{"formula": "Ga₄Te₂SeS", "sg": "Cm", "xc": "r2SCAN+D3(BJ)-ATM", "average volume per atom [Å3/atom]": 27.0}
{"formula": "ordered In₀.₄Ga₀.₆As", "sg": "C2", "xc": "vdW-DF", "average volume per atom [Å3/atom]": 27.9}
{"formula": "yttrium orthoaluminate", "sg": "R3̄c", "measured": "YAlO3 (P63/mmc): volume = 12.34 Å³/atom (diffraction)", "xc": "PET-MAD-S 1.6+D3(BJ) (machine-learned potential)", "average volume per atom [Å3/atom]": 10.0}
{"formula": "WK₂Br₆", "sg": "Fm3̄m", "xc": "SevenNet-l3i5 (machine-learned potential)", "average volume per atom [Å3/atom]": 33.5}
{"formula": "YGdGe₂", "sg": "Amm2", "xc": "PET-OMat-S (machine-learned potential)", "average volume per atom [Å3/atom]": 23.5}
{"formula": "B2 cobalt aluminide", "sg": "Pm3̄m", "xc": "r²SCAN", "average volume per atom [Å3/atom]": 11.2}
{"formula": "ordered Zn₀.₇₅Cd₀.₂₅Te", "sg": "P4̄3m", "xc": "PET-OMAD-S (machine-learned potential)", "average volume per atom [Å3/atom]": 29.5}
{"formula": "InAlSc₄N₆", "sg": "Cm", "xc": "vdW-DF-cx", "average volume per atom [Å3/atom]": 11.1}
{"formula": "AlYN₂", "sg": "P3m1", "xc": "GGA-PBEsol", "average volume per atom [Å3/atom]": 14.1}
{"formula": "RuPt4", "sg": "I4/mmm", "xc": "GGA-PBE", "average volume per atom [Å3/atom]": 15.2}
{"formula": "Sr2HfTiO6", "sg": "P4/mbm", "xc": "MACE-MPA-0 (machine-learned potential)", "average volume per atom [Å3/atom]": 13.1}
{"formula": "TiSnSe4", "sg": "P2/m", "xc": "PBE+D3(BJ)", "average volume per atom [Å3/atom]": 23.3}
{"formula": "4H-zinc sulfide", "measured": "volume = 19.81 Å³/atom (4-layer polytype, diffraction)", "xc": "MACE-MPA-0 (machine-learned potential)", "average volume per atom [Å3/atom]": 20.2}
{"formula": "IrCo₂PdSi₈", "sg": "P2/m", "xc": "DFT-LDA", "average volume per atom [Å3/atom]": 13.7}
{"formula": "AlInPSb", "sg": "Pm", "xc": "r²SCAN", "average volume per atom [Å3/atom]": 27.3}
{"formula": "Sc₃GaBAl₃N₈", "sg": "Pm", "xc": "PET-OMat-S (machine-learned potential)", "average volume per atom [Å3/atom]": 11.7}
{"formula": "Mo₂ZrHfC₄", "sg": "C2/m", "xc": "GGA-PBEsol", "average volume per atom [Å3/atom]": 11.1}
{"formula": "TlCsClI", "sg": "P4mm", "xc": "GGA-PBE", "average volume per atom [Å3/atom]": 48.3}
{"formula": "InAl₂As₃", "sg": "Cmc2₁", "xc": "GGA-PBEsol", "average volume per atom [Å3/atom]": 24.5}
{"formula": "dyscrasite (Ag₃Sb)", "sg": "Pmm2", "measured": "volume = 18.69 Å³/atom (diffraction)", "xc": "DFT-LDA", "average volume per atom [Å3/atom]": 18.2}
{"formula": "SnMo₂TaSe₆S₂", "sg": "P6̄m2", "xc": "DFT-LDA", "average volume per atom [Å3/atom]": 20.1}
{"formula": "GeSiN2O", "sg": "P21", "xc": "MACE-MPA-0 (machine-learned potential)", "average volume per atom [Å3/atom]": 13.2}
{"formula": "ordered Sn₀.₅Ge₀.₅O₂", "sg": "Cmmm", "xc": "GGA-PBEsol", "average volume per atom [Å3/atom]": 10.8}
{"formula": "body-centered cubic tungsten", "measured": "volume = 15.85 Å³/atom (298 K, diffraction)", "xc": "GGA-PBEsol", "average volume per atom [Å3/atom]": 15.7}
{"formula": "GaIn₅Sb₆", "sg": "Cm", "xc": "AM05", "average volume per atom [Å3/atom]": 34.4}
{"formula": "Cd₅ZnS₆", "sg": "P31m", "xc": "DFT-LDA", "average volume per atom [Å3/atom]": 23.4}
{"formula": "Al₂GaPAs₂", "sg": "Cm", "xc": "r²SCAN", "average volume per atom [Å3/atom]": 22.0}
{"formula": "ordered Mg₀.₇₅Zn₀.₂₅O", "sg": "Cmmm", "xc": "BLYP+D3", "average volume per atom [Å3/atom]": 9.6}
{"formula": "omega-titanium", "measured": "Ti (P63/mmc): volume = 17.64 Å³/atom (diffraction)", "xc": "GGA-PBEsol", "average volume per atom [Å3/atom]": 16.4}
{"formula": "MgCdZn2O4", "sg": "Amm2", "xc": "GGA-PBE", "average volume per atom [Å3/atom]": 14.0}
{"formula": "Sn2GeSiO8", "sg": "P2/m", "xc": "rigid-ion Morse (force field)", "average volume per atom [Å3/atom]": 10.4}
{"formula": "Pd₃Ni₂MnGe₃", "sg": "Amm2", "xc": "AM05", "average volume per atom [Å3/atom]": 13.7}